rhombohedral Rb3Au3As2 in R-3m, #166 / DFT-PBE / volume 31.9 Å³ per atom
cubic Ti4Nb3Sn in Im-3m, #229 / DFT-PBE / bulk modulus 133 GPa
rhombohedral Ti2VFe4Al in R-3m, #166 / DFT-r2SCAN / volume 12.0 Å³ per atom
cubic SrPt in Pm-3m, #221 / DFT-r2SCAN / energy of formation -0.79 eV per atom
YbAsO4 in I41/amd / the Hubbard-I limit (on PBEsol, with multiplets scaled to measurement) / charge-transfer energy from the filled bands to the 4f shell 4.3 eV / valence of the lanthanide in the Hubbard-I limit 3
U2O5 in Cmmm / r²SCAN+rVV10 / energy of formation -3.45 eV per atom
triclinic CH10O4N2S2 in P1, #1, no spin / r²SCAN+D4 / density 1.68 g/cm³
3R-NbSe2 / DFT-PBE / volume 24.3 Å³ per atom [experimental value: volume 21.62 Å³/atom (diffraction)]
monoclinic CaCr2O4 in P21/m, #11, double counting: following, kelvin: 600 / PBEsol+DMFT at 600 K, paramagnetic / gap of the paramagnet by DMFT 2.6 eV / paramagnet's largest lasting local moment along one axis by DMFT 2.9 μB / largest instantaneous local moment along one axis by DMFT 3.05 μB
BaFeO2F in P63/mmc / r²SCAN+rVV10 (remark: the magnetic order is undecided) / net moment 0.33 μB per atom
rhombohedral SiP2 in R3, #146 / r²SCAN+rVV10 / density 3.15 g/cm³ / energy above competing phases 172 meV/atom / cohesive energy 3.97 eV/atom / states at Fermi level 0.18 per eV per atom
orthorhombic Rb3Mg2HgBi3 in Cmme, #67 / r²SCAN+rVV10 / net moment 0.00 μB per atom
orthorhombic Cs2PtBi2 in Cmmm, #65, no spin / r²SCAN+rVV10 / volume 39.5 Å³ per atom
trigonal Y2CI2 in P-3m1, #164 / DFT-HSE06 / calculated band gap 1.15 eV
orthorhombic Rb2HgBr4 in Pbam, #55 / r²SCAN+rVV10 / volume 35.5 Å³ per atom
rhombohedral CaCuHgF7 in R-3, #148 / DFT-PBEsol / width W of the frontier d bands 0.37 eV / strongest hopping in the frontier d bands 0.057 eV / spread of the frontier d orbitals' levels 0.00 eV
monoclinic Mn2FeO6 in Pc, #7 / r²SCAN+U / energy of formation -1.61 eV per atom
monoclinic Sc3MgNi2Si4 in Cm, #8 / DFT-r2SCAN / shear modulus 61 GPa / Young's modulus 157 GPa
rhombohedral Tl4Pb3Se3S2 in R-3m, #166 / DFT-HSE06 / calculated least direct gap 0.66 eV
triclinic AgSbS2 in P-1, #2 / r²SCAN+rVV10 / density 5.42 g/cm³ / cohesive energy 3.28 eV/atom [experimental value: AgSbS2 (miargyrite, C2/c): density 5.19 g/cm³]
monoclinic Na4CuMn5O10 in C2/m, #12 / DFT-r2SCAN / energy of formation -1.94 eV per atom
monoclinic NaNiTiCl7 in C2/m, #12 / DFT-PBE / calculated band gap 0.71 eV
monoclinic Ba3AgZnP3 in P21/m, #11 / r²SCAN+rVV10 / density 5.04 g/cm³ / energy above competing phases 6 meV/atom / cohesive energy 3.80 eV/atom
LiTcO3 in R3c, double counting: following, kelvin: 600 / PBEsol+DMFT at 600 K, paramagnetic / paramagnet's gap by DMFT 0.0 eV / mass enhancement by DMFT 1.7 / electronic heat capacity coefficient γ by DMFT, per formula unit 13.6 mJ/(mol K²) / paramagnet's largest lasting local moment along one axis by DMFT 0.7 μB / largest instantaneous local moment along one axis by DMFT 1.87 μB
orthorhombic Cs2S2O7 in Imm2, #44 / DFT-r2SCAN / net moment 0.00 μB per atom
monoclinic CaBrCl in P21/c, #14 / DFT-PBE / volume 29.6 Å³ per atom
hexagonal HfIrAl in P-62m, #189 / DFT-r2SCAN / density 12.93 g/cm³ / energy above competing phases 20 meV/atom / cohesive energy 6.69 eV/atom / states at Fermi level 0.46 per eV per atom
rhombohedral TbMg9 in R-3m, #166 / DFT-PBE / bulk modulus 37 GPa
CdSe in Fm-3m / HSEsol / net moment 0.00 μB per atom
orthorhombic Cs10Cu9Br6Cl14 in Immm, #71 / DFT-r2SCAN / calculated band gap 0.00 eV
VMnOs2 in Fm-3m / DFT-r2SCAN / volume 13.6 Å³ per atom
rhombohedral Ba2EuO3 in R-3m, #166 / the free ion's multiplets / free f ion's effective moment at 300 K 7.9 μB